Simulation summary

According to PBEsol, monoclinic InSbOF$_5$ in C2/m, monoclinic has a conduction-band effective mass of 0.38 m_e.
According to PBEsol, ThCr2Si2-type BaNi$_2$As$_2$ (at 8 GPa) has a lattice parameter a of 4.032 angstrom, a c-axis lattice parameter of 10.89 angstrom, a D$_{calc}$ of 7.590 g/cm³, a mean NN distance of 2.500 angstrom, a smallest first-neighbour distance of barium of 3.269 angstrom and a longest Ba bond length in the first coordination shell of 3.388 angstrom. Experiment gives BaNi2As2 (I4/mmm) at ambient pressure a = 4.112, c = 11.54 Å.